First-principles data

Sr2CuO3 (No. 71), ε_[001] = -2%, uniaxial by PET-MAD-S 1.6 (machine-learned potential) → cell volume per atom 14.3 Å³/atom [observed: unstrained Sr2CuO3 (Immm): volume 14.54 Å³/atom (diffraction)]
ordered Zr0.5Ti0.5Al3 (No. 187) by PBEsol → intrinsic resistivity at 300 K 30.0 micro-ohm cm
Cd2GaPN4 (Pmn21), on the lattice of Cd2InPN4 by r²SCAN+rVV10 → calculated smallest direct gap 0.746 eV
Mg2BN2Br (No. 15), at 2 GPa by HSE06 → calculated smallest direct gap 5.199 eV